Computed values

Q: What does evGW0@r2SCAN give for Bi1 Co2 Sb1 Zr2 in P4̄m2 (2:2 superlattice)?
A: The theoretical band gap is 1.1 eV.

Q: What does B1WC give for O4 Se1 Sr1 in I4₁/a ((001)-plane biaxial strain: -2.25%, cell clamped out of plane)?
A: The theoretical band gap is 5.7 eV.

Q: What does DD-RSH-CAM give for Ca2 O3 Zn1 in P2₁/m?
A: The theoretical band gap is 6.2 eV.

Task: estimate the LDA result for Nb2 Zn1 in I4/mmm.
Answer: theoretical band gap 0.0 eV

Q: What does HSE06 give for Au2 Ba1 in P6/mmm (at the lattice parameters of BaCu₂)?
A: The theoretical band gap is 0.0 eV.

Q: What does HISS give for PbCd2S3 in Imm2 (+3% uniaxial strain along [001])?
A: The theoretical band gap is 2.6 eV.

Task: estimate the HSE06 result for Al1 Cu2 S3 Se1 Tl1 in P1.
Answer: theoretical band gap 1.2 eV

Q: What does BLYP give for ZrTaTiSi6 in P2?
A: The theoretical band gap is 0.0 eV.

Task: estimate the HSE06 result for As1 Ga2 In1 N2 in Imm2 (ε_biax = +0.75% in the (001) plane).
Answer: theoretical band gap 0.0 eV

Task: estimate the r2SCAN-L result for InGa2AlSbAs3 in Amm2.
Answer: theoretical band gap 0.0 eV

Task: estimate the r2SCAN result for Ruddlesden-Popper K₃Zn₂F₇ ((100)-plane biaxial strain: +2.4%, cell clamped out of plane).
Answer: theoretical band gap 4.8 eV

Q: What does HSE06 give for Cr2 Mn1 Se4 in P1̄ (remark: doubtful)?
A: The theoretical band gap is 1.5 eV.

Task: estimate the HSE06 result for TlNaCdO2 in C2/m.
Answer: theoretical band gap 1.7 eV

Task: estimate the HSE06 result for As1 P2 Te1 Y4 in Cmmm.
Answer: theoretical band gap 0.0 eV

Q: What does HSE06 give for Hg1 S3 Te1 Zn3 in R3m (uniaxial strain ∥ [11̄00]: +1.6%, transverse dimensions constant)?
A: The theoretical band gap is 0.0 eV.

Task: estimate the r2SCAN0+SOC result for In2 Mg1 S3 Se1 in P1 (uniaxial strain ∥ [100]: +3.6%, transverse dimensions constant).
Answer: theoretical band gap 3.6 eV

Task: estimate the LDA result for Ag1 F6 Sb1 in R3̄ (3 GPa).
Answer: theoretical band gap 1.3 eV

Q: What does HSE06 give for Cl6 Cs2 Li1 Tl1 in Fm3̄m (ε_biax = +0.5% in the (001) plane)?
A: The theoretical band gap is 2.8 eV.

Q: What does evGW0@r2SCAN give for Ge1 Na1 Sb1 in P6₃mc (ε_biax = -1% in the (0001) plane)?
A: The theoretical band gap is 0.8 eV.

Task: estimate the PBEsol result for Ag1 S1 Sc1 Se1 in Cm (ε_biax = -1% in the (010) plane).
Answer: theoretical band gap 0.5 eV

Q: What does HSE06 give for Ag1 In1 Te2 in P4̄m2?
A: The theoretical band gap is 0.7 eV.
When Ag1 In1 Te2 (chalcopyrite, I-42d) is measured, the band gap is 0.96 eV.

Task: estimate the DD-RSH-CAM result for nitratine (NaNO₃) in R3̄c.
Answer: theoretical band gap 9.5 eV

Task: estimate the HSE06 result for Au1 Pt1 Sc1 Zn1 in F4̄3m.
Answer: theoretical band gap 0.0 eV

Task: estimate the PBEsol result for Al3 Ga1 N4 in R3m (12 GPa).
Answer: theoretical band gap 2.8 eV
Measurements on Al0.75Ga0.25N (alloy, wurtzite, P63mc) find a band gap of 5.25 eV (film, 300 K, deep-UV photoluminescence).

Q: What does B1WC give for Au1 I2 In1 in C2/m (uniaxial strain ε = +1% along [100])?
A: The theoretical band gap is 1.1 eV.

Q: What does TASK give for zinc-blende CdTe (under +2.25% shear between [001] and [110])?
A: The theoretical band gap is 1.8 eV.
In experiments on unstrained CdTe (β, F-43m), the band gap is 1.44 eV (300 K).

Task: estimate the HSE06 result for As1 Cd1 Lu1 S1 in R3m (at the lattice parameters of CdInAsS).
Answer: theoretical band gap 1.7 eV

Q: What does HSE06 give for HfGeN2O in I4mm?
A: The theoretical band gap is 1.1 eV.

Task: estimate the HSE06 result for Ta2AlC MAX phase in P63/mmc (+2.4% biaxial strain in the (10-10) plane).
Answer: theoretical band gap 0.0 eV
In experiments on unstrained Ta2AlC (211 MAX phase, P63/mmc), the band gap is 0 eV (a metal, no gap).

Q: What does HSE06 give for Si7Sn in I-42m?
A: The theoretical band gap is 1.0 eV.

Q: What does WC give for Cd2 Pb1 S2 Te1 in Imm2?
A: The theoretical band gap is 1.1 eV.

Task: estimate the optB86b-vdW result for Ti5 W1 in P4/mmm.
Answer: theoretical band gap 0.0 eV